crystal  space group  system  functional  remark  result  expt.
Nb2TiC3  Immm  -  DFT-PBEsol  -  lowest optical phonon at the zone centre (negative if imaginary) 192.4 cm⁻¹; electron-phonon coupling constant λ 0.573; electrons' mean free path at 300 K 5.641 nm  -
PbGeP2  I-42d  -  rev-vdW-DF2  without LO-TO splitting  top optical phonon 352 cm-1  -
Mg2ZrS3O  Cm  -  DFT-r2SCAN  -  static permittivity 13  -
ordered Ta1.5Nb0.5Rh2In  Amm2  +1.6% (010) biaxial strain, out-of-plane dimension fixed  DFT-PBEsol  without LO-TO splitting  top optical phonon 230 cm-1  -
Mg2Zn3SeTe4  R3m  -  DFT-PBEsol  -  elastic constant C13 28.43 GPa; elastic constant C33 81.34 GPa; elastic constant C44 15.63 GPa; Poisson's ratio (Hill average) 0.320; longitudinal speed of sound in a polycrystal 3.834 km/s; transverse speed of sound in a polycrystal 1.973 km/s  -
La2SeS3  Imm2  -  DFT-r2SCAN  -  mean electron mass 0.49 m_e  -
Co2Ir  P-6m2  -  DFT-PBEsol  not the ground state  bulk modulus 262 GPa  -
GaAl2P2Sb  I-4m2  -3.6% uniaxial strain along [001]  DD-RSH-CAM  -  computed smallest direct gap 1.609 eV  -
C2MgN2S2  P21/c  -  rVV10  -  computed band gap 3.1 eV  -
TePBr  P3m1  -  rev-vdW-DF2  -  elastic constant C13 16.41 GPa; elastic constant C33 36.88 GPa; elastic constant C44 15.43 GPa; Poisson's ratio (Hill average) 0.241  -
Mo2AlC  P63/mmc  same cell size and shape as Ta2AlC  DFT-PBEsol  -  density of states within about 0.2 eV of the Fermi level 0.613 states/eV per atom  -
ZrTi2MoGe2  P4mm  -  DFT-PBEsol  -  resistivity times mean free path, ρλ (in the basal plane) 11.02 10⁻¹⁶ Ω m²; resistivity times mean free path, ρλ (along c) 26.74 10⁻¹⁶ Ω m²; Poisson's ratio (Hill average) 0.304; longitudinal speed of sound in a polycrystal 5.919 km/s; transverse speed of sound in a polycrystal 3.141 km/s; elastic Debye temperature 412.7 K  -
PtMnTe4  P2/m  -  PBEsol+DMFT  not the ground state  largest lasting moment of a d shell in the paramagnet 3.996 μB; largest instantaneous moment of a d shell 4.133 μB  -
SrCoO2  P3121  -  r2SCAN+rVV10  -  energy of formation -2.0 eV/atom  -
ordered ZnS0.25Se0.25Te0.5  R3m  -  DFT-PBEsol  -  mean electron mass 0.10 m_e  -
ReWSe2Te2  P3m1  -  DFT-HSE06  -  density of states within about 0.2 eV of the Fermi level 0.246 states/eV per atom; spin polarisation near the Fermi level 99.83 %; largest spin moment on one atom 0.916 μB  -
GdIr2Si2  I4/mmm  biaxial ε_∥ = +2%, (001) plane  HSEsol  -  net moment 0.0 μB/atom  -
RbLiCdS2  P3m1  -  DFT (LDA)  -  hole mass (harmonic mean over directions) 0.586 m_e  -
2H-WS2  P63/mmc  -1% uniaxial strain along [1-100]  r2SCAN+D3(BJ)  -  volume 18 Å³/atom  unstrained WS2 (P63/mmc): volume 17.68 Å³/atom (diffraction)
Na2CrOCl5  Cm  -  PET-OMat-S (machine-learned potential)  -  lowest optical phonon at the zone centre (negative if imaginary) 15.71 cm⁻¹  -
Zr3S4Te2  P-3m1  pressurized to 1.5 GPa  LDA+SOC  -  density of states within about 0.2 eV of the Fermi level 0.272 states/eV per atom  -
Al3P2As  Imm2  -  mBEEF  -  volume 21 Å³/atom  -
ordered HfS0.6SeTe0.4  P3m1  biaxial ε_∥ = +3%, (0001) plane  SOGGA  -  density of states within about 0.4 eV of the Fermi level 0.230 states/eV per atom  -
Ba2ZnP2  Ibam  -  DFT-HSE06  -  computed band gap 1.3 eV  -